First-principles data

Calculations on Sn2GeSiO8 (Cmmm, orthorhombic) (+2.4% uniaxial strain along [001]) with DFT (PBEsol) yield a calculated smallest direct gap of 1.255 eV.

With r²SCAN+rVV10, we obtain for 2H-CrSe2 (-1% biaxial strain in the (0001) plane) a calculated smallest direct gap of 0.797 eV. Measurements on CrSe2 (1H (trigonal prismatic) monolayer, P63/mmc) find a band gap of 0.75 eV (monolayer, film, nanostructure, scanning tunneling spectroscopy).

Calculations on GeHf2N4 (P2_1/m, monoclinic) with HSE06@PBE yield a calculated smallest direct gap of 2.782 eV.

Calculations on BAlAsSb (R3m, rhombohedral) with HSE06@PBE yield a calculated smallest direct gap of 1.897 eV.

With r2SCAN meta-GGA, we obtain for rock-salt AlN a calculated smallest direct gap of 6.622 eV. When AlN (F-43m) is measured, the smallest direct gap is 5.93 eV (film, spectroscopic ellipsometry).

With DFT-LDA, we obtain for hexagonal MoTe2 (+0.75% biaxial strain in the (0001) plane) a calculated smallest direct gap of 0.956 eV. When MoTe2 (P63/mmc) is measured, the smallest direct gap is 1.06 eV (roughly, as the A exciton's energy, at an unstated temperature, by spectroscopic ellipsometry, on exfoliated multilayer flakes).

With r2SCAN meta-GGA, we obtain for ordered In0.8Ga0.2P (Imm2, orthorhombic) (-1.2% uniaxial strain along [001]) a calculated smallest direct gap of 1.189 eV. As measured, unstrained In0.8Ga0.2P (alloy, F-43m) has a band gap of 1.54 eV (single crystal, 300 K, direct, absorption).

With DFT-LDA, we obtain for Ba2PbO4 (I4/mmm, tetragonal) (on the lattice of Ba2HfO4) a calculated smallest direct gap of 1.932 eV.

Calculations on In2Ga6Se5S3 (P3m1, trigonal) (-0.75% biaxial strain in the (0001) plane) with PBE+D3(BJ) yield a calculated smallest direct gap of 0.755 eV.

Calculations on Mg6SiO8 (P6_3mc, hexagonal) with r²SCAN0 yield a calculated smallest direct gap of 3.072 eV.

With DFT (PBEsol), we obtain for ordered Hf0.5Zr0.5O2 (P2_1/c, monoclinic) (-1.5% biaxial strain in the (001) plane) a calculated smallest direct gap of 3.726 eV.

Calculations on In2AlP2Sb (I-4m2, tetragonal) (-0.75% biaxial strain in the (001) plane) with HSE06@PBE yield a calculated smallest direct gap of 0.894 eV.

With HSE06@PBE, we obtain for orthorhombic MgGeN2 (Pna21) (+3% biaxial strain in the (100) plane, other dimensions held) a calculated smallest direct gap of 3.807 eV. In the lab, MgGeN2 (Pna21) shows a band gap of 4.28 eV (film, optical transmittance).

Calculations on TaVO5 (Pmn21) (-3% biaxial strain in the (100) plane) with AM05 yield a calculated smallest direct gap of 1.764 eV.

Calculations on K2PdC2 (P-3m1) with rSCAN yield a calculated smallest direct gap of 1.563 eV. Measurements on it find a smallest direct gap of 2.55 eV (powder, diffuse reflectance).

With PBE0@PBE, we obtain for SbSBr (Pnma, orthorhombic) (-1.2% biaxial strain in the (100) plane) a calculated smallest direct gap of 3.222 eV. As measured, unstrained SbSBr (Pnma) has a band gap of 2.22 eV.

Calculations on HGaO2 (P2_13, cubic) with HSE06@PBE yield a calculated smallest direct gap of 4.470 eV. Measurements on HGaO2 (Pnma) find a band gap of 4.9 eV (nanostructure, UV-vis absorption).

Calculations on Sc4N3F3 (C2) (+2% uniaxial strain along [100], other dimensions held) with DFT (PBE) yield a calculated smallest direct gap of 2.099 eV.

With DFT (PBE), we obtain for LaYO3 (P3m1, trigonal) (+4.5% biaxial strain in the (10-10) plane) a calculated smallest direct gap of 4.297 eV.

Calculations on AlGa2P3 (I-4m2, tetragonal) (+2% biaxial strain in the (001) plane) with GW (G₀W₀@PBE) yield a calculated smallest direct gap of 2.135 eV.

Calculations on wurtzite GaP with GW (G₀W₀@PBE) yield a calculated smallest direct gap of 1.897 eV. In the lab, GaP (wurtzite, P63mc) shows a band gap of 2.13 eV (nanostructure, 4 K).

With GW (G₀W₀@PBEsol), we obtain for B1 SrS (+3% uniaxial strain along [001], other dimensions held) a calculated smallest direct gap of 4.507 eV. In experiments on unstrained SrS (NaCl type, Fm-3m), the smallest direct gap is 4.83 eV (single crystal, 2 K, direct gap at X point).

With PBE0, we obtain for ScInGa2O6 (R3, rhombohedral) (-0.75% biaxial strain in the (0001) plane) a calculated smallest direct gap of 5.474 eV.

Calculations on TiP2S6 (Fdd2, orthorhombic) with HSE06 hybrid DFT yield a calculated smallest direct gap of 2.437 eV.

With PBE0@PBE, we obtain for Mg2GeSiN4 (I-4, tetragonal) (at 10 GPa) a calculated smallest direct gap of 5.513 eV.

Calculations on GeSi5 (P3m1, trigonal) (on the lattice of SnSi5) with DFT-LDA yield a calculated smallest direct gap of 1.118 eV.

Calculations on ordered Cd0.5Hg0.5Se (P-4m2, tetragonal) (at 4 GPa) with B3LYP yield a calculated smallest direct gap of 1.155 eV.

Calculations on BaSrTiPbO6 (Pmm2, orthorhombic) with HSEsol yield a calculated smallest direct gap of 3.153 eV.

With revPBE, we obtain for ordered CdS0.5Se0.5 (R3m, rhombohedral) a calculated smallest direct gap of 0.691 eV.

Calculations on Al5GaSb6 (P31m, trigonal) with vdW-DF-C09 yield a calculated smallest direct gap of 0.851 eV.

Calculations on Cd3STe2 (I-4m2, tetragonal) (+1% biaxial strain in the (100) plane) with HSE06 hybrid DFT yield a calculated smallest direct gap of 1.257 eV.

With HSE06@PBE, we obtain for a nanosheet of InSe (+0.8% uniaxial strain in its plane, at right angles to a shortest lattice vector) a calculated smallest direct gap of 2.018 eV.